Simulation summary

tetragonal SrCo₂CuO₄ (P4/mmm, No. 123) by SevenNet-l3i5 (machine-learned potential) => elastic stiffness coefficient c44 13.27 GPa, max. Γ phonon freq. (computed cell) 452.1 cm⁻¹, Poisson's ratio νH in the Hill approximation 0.348, speed of sound (longitudinal, polycrystalline) 4.626 km s⁻¹, transverse sound velocity vt of the polycrystalline aggregate 2.231 km s⁻¹, ΘD (elastic) 310.5 K
rhombohedral Ba₂NiCu (R3m, No. 160) by DFT-r2SCAN => basal-plane ρλ 16.35 10⁻¹⁶ Ω m², c-axis resistivity–mean free path product 18.44 10⁻¹⁶ Ω m²
tetragonal LaAgMgCd₄ (P4/mmm, No. 123) by DFT-r2SCAN => DOS within ~0.2 eV of EF 0.666 states/eV per atom
monoclinic K₂SnHfTeSe₃ (Pm, No. 6) by DFT-PBEsol => cell volume per atom 29.0 Å³ per atom
In5P3As2 (C2) by DFT-r2SCAN => unit-cell parameter a 13.38 Å, b-axis length 5.986 Å, c-axis length 9.462 Å, mass per unit volume 5.060 g/cc, mean nearest-neighbour (NN) spacing 2.576 Å, conventional-cell β 135.0 degrees
NiPtAl2 (Fm-3m) by rSCAN => cell volume per atom 13.2 Å³ per atom
Ag7Sn (Fm-3m) by HSE12s => wavenumber of the lowest-lying optical phonon at the Brillouin zone centre (negative if imaginary) 64.48 cm⁻¹
monoclinic CuBOSe (Cc, No. 9), external pressure of 3 GPa by DFT-r2SCAN => cell volume per atom 12.6 Å³ per atom
orthorhombic Ga₃AlAs₂N₂ (Cmm2, No. 35) by WC => computed band gap Eg 0.00 eV
α-Sr₂VO₄ (I4/mmm, No. 139), biaxially strained by +3% in the (001) plane, cell otherwise fixed by DFT (LDA) => DOS within ~0.2 eV of EF 0.434 states/eV per atom, spin polarisation near the Fermi level 80.37 %, highest spin moment of any atom 0.638 μ_B
rhombohedral CaHgCl₂ (R-3m, No. 166) by PET-MAD-S 1.6 (machine-learned potential) => bulk modulus K 6 GPa
tetragonal Li₂InGaSe₄ (I-4, No. 82), external pressure of 4.5 GPa by DFT-r2SCAN => (V − V0)/V0 -9.395 %
rhombohedral magnesium indium selenide (MgIn₂Se₄) (R-3m, No. 166) by r²SCAN+D3(BJ) (remark: without LO-TO splitting) => highest-frequency Γ mode without LO–TO splitting 274 cm⁻¹
monoclinic Al₂InGaTe₂SeS (Cm, No. 8) by r²SCAN+D3(BJ) => cell volume per atom 28.9 Å³ per atom
tetragonal hafnium orthosilicate (HfSiO₄) (I4₁/amd, No. 141), external pressure of 15 GPa by DFT-r2SCAN => computed band gap Eg 6.33 eV; vs expt.: HfSiO4 (amorphous) at ambient pressure: band gap 6.0 eV
rhombohedral Ag₃WO₃F₃ (R3, No. 146) by PET-OMat-S+D3(BJ) (machine-learned potential) (remark: without LO-TO splitting) => highest-frequency Γ mode without LO–TO splitting 823 cm⁻¹
LaScIn (P4/nmm) by r²SCAN+SOC => cell volume per atom 30.1 Å³ per atom
4H-SnS2 (P63mc), +5.4% shear strain between [0001] and [1-100] by HSE06+D3 (remark: without LO-TO splitting) => highest-frequency Γ mode without LO–TO splitting 372 cm⁻¹; vs expt.: unstrained SnS2 (P-3m1): highest zone-centre phonon 339 cm⁻¹ (single crystal, room-temperature far-infrared reflectivity)
monoclinic CsRbBi₂S₄ (C2, No. 5) by MS1 (remark: doubtful: it includes the strain energy of another functional's geometry) => ΔEf -0.76 eV atom⁻¹
trigonal MgHg₃S₄ (P3m1, No. 156) by DFT-PBEsol (remark: doubtful: the gap is so narrow that the bands may be crossed or inverted) => computed band gap Eg 0.07 eV
Cr3Si-type Mo₃Pt by DFT-HSE06 (remark: doubtful: it includes the strain energy of another functional's geometry) => ΔEf -0.06 eV atom⁻¹
Ge2HfO4 (P42/mbc) by DFT-PBEsol => bulk modulus K 67 GPa
BaSrAsI (R3m), on the lattice of BaSrSbI by optB88-vdW => computed band gap Eg 1.52 eV
InAl2N3 (P3m1), -2% uniaxial strain along [0001] by DFT-PBEsol => strain energy Es 5.268 meV/atom, uniaxial normal stress (compression negative) -6.841 GPa